triclinic C6H6Ga2F2O4 in P-1, triclinic | r2SCAN+D4 | static εr 4
tetragonal Ti4AlN4 in I4/m, tetragonal | r2SCAN meta-GGA | volume per atom 10 Å3/atom
triclinic C16H16N2Se4 in P-1, triclinic | HSE06+D3(BJ) | calculated VBM–CBM gap 2.1 eV
trigonal Ni2CuIn2 in P-3m1, trigonal, (0001)-plane biaxial strain: -3% | r2SCAN meta-GGA | perpendicular strain ε⊥ along the (0001) normal 3.143 %
cubic VNi3Se4 in P-43m, cubic | PET-OMat-S (machine-learned potential) | volume per atom 20 Å3/atom
tetragonal Ti2Ag3 in I4/mmm, tetragonal | PET-OMat-S (machine-learned potential) (remark: without LO-TO splitting) | top zone-centre optical mode 194 cm^-1
Sc3InO6 in R3 | SevenNet-l3i5 (machine-learned potential) | elastic stiffness constant C44 72.25 GPa | polycrystalline Poisson's ratio ν (Hill average) 0.316 | polycrystalline P-wave velocity 7.470 km/s | speed of sound (shear waves, polycrystal) 3.874 km/s | Debye temperature derived from elastic moduli 559.2 K
rhombohedral Cd2Sc3AlO8 in R-3m, rhombohedral | GGA-PBEsol | harmonic mean of the directional hole effective masses 0.866 m0
tetragonal LaLiIn5 in P4/mmm, tetragonal | GGA-PBEsol | incompressibility 49 GPa
ScCoF6 in R-3, on the lattice of TlCoF6 | BEEF-vdW | net magnetization 0.5 Bohr magnetons per atom
monoclinic TaRuCu3Pt in Cc, monoclinic | r2SCAN meta-GGA | formation energy -0.1 eV atom⁻¹
orthorhombic WTi2Si3 in Amm2, orthorhombic | RPA@r2SCAN | formation energy -0.3 eV atom⁻¹
orthorhombic TaFe2B4 in Immm, orthorhombic | PET-OMat-S (machine-learned potential) | formation energy -0.5 eV atom⁻¹
Cu2ZnGeTe4 in I-42m, +3.38% shear strain between [001] and [100] | r2SCAN meta-GGA | average nearest-neighbor distance 2.571 Å | shortest Cu–neighbor distance in the first coordination shell 2.545 Å | maximum first-shell Cu–neighbour separation r_max 2.564 Å
triclinic Nb2O5 (niobium pentoxide) in P-1, triclinic, external pressure of 4 GPa | DFT-LDA | harmonic mean of the directional hole effective masses 2.056 m0
tetragonal Bi2O2Se (bismuth oxyselenide) in I4/mmm, tetragonal, ε_[100] = -0.75%, uniaxial | r2SCAN meta-GGA | calculated Eg^dir 1.760 eV
orthorhombic Ti4N3O in Cmmm, orthorhombic | HSE06 hybrid DFT | calculated VBM–CBM gap 0.0 eV
triclinic C12H12F12 in P-1, triclinic | DFT-LDA (remark: doubtful: it includes the strain energy of another functional's geometry) | formation energy -0.9 eV atom⁻¹
monoclinic SiS2 (silicon disulfide) in C2/m, monoclinic | HSE06+D3(BJ) | calculated Eg^dir 1.857 eV
UFeSe3 in Cmcm | GGA-PBEsol | density of states N(E) averaged over approximately EF ± 0.2 eV 1.586 states/eV per atom | degree of spin polarisation around EF 93.70 % | largest atomic spin magnetic moment 1.954 Bohr magnetons
monoclinic TaW2S6 in Cm, monoclinic, ε_[010] = +1.6%, uniaxial | r2SCAN+D3(BJ) | maximum first-shell Ta–neighbour separation r_max 2.463 Å | avg. transverse strain εT -0.286 %
vacancy-ordered double perovskite cesium hexachloroplatinate in Fm-3m, cubic, ε_[110] = +0.8%, uniaxial | WC | volume per atom 29 Å3/atom [experiment: unstrained Cs2PtCl6 (Fm-3m): volume 29.41 Å³/atom (diffraction)]
Hf2ZrVN4 in Pmmm | DFT-LDA | density of states N(E) averaged over approximately EF ± 0.2 eV 0.506 states/eV per atom | degree of spin polarisation around EF 17.46 % | largest atomic spin magnetic moment 0.613 Bohr magnetons
trigonal GeC (germanium carbide) in P3m1, trigonal, external pressure of 20 GPa | PET-OMat-S (machine-learned potential) (remark: without LO-TO splitting) | top zone-centre optical mode 844 cm^-1
Zr6Ge2N in P-31m, -1% biaxial strain in the (11-20) plane | GGA-PBEsol | density of states N(E) averaged over approximately EF ± 0.2 eV 0.761 states/eV per atom | total energy per atom referenced to zero strain 1.375 meV atom⁻¹ | mean biaxial stress (tension positive) -1.221 GPa
hexagonal YOF (yttrium oxyfluoride) in P63/mmc, hexagonal | r2SCANh | calculated Eg^dir 5.496 eV [experiment: YOF (R-3m): band gap 7.2 eV (powder)]
InBi2Te4 in Pbam | r2SCAN meta-GGA (remark: doubtful: it relaxed to a cell whose proportions differ from the given one's by over 8%) | density of states N(E) averaged over approximately EF ± 0.4 eV 0.401 states/eV per atom
rhombohedral Fe4CoPb2 in R-3m, rhombohedral | GGA-PBEsol | volume per atom 15 Å3/atom
trigonal Ga3AlSbAs3 in P3m1, trigonal | GFN1-xTB (tight binding) (remark: without LO-TO splitting) | top zone-centre optical mode 316 cm^-1
C34H22S4 in C2/m, at 1 GPa | rVV10 (remark: doubtful) | CBM effective mass 1.59 m0
rhombohedral NaRhS2 in R-3m, rhombohedral | DFT-LDA | calculated VBM–CBM gap 0.8 eV
monoclinic Ti4CoSe8 in C2/m, monoclinic | PET-OMat-S (machine-learned potential) | volume per atom 20 Å3/atom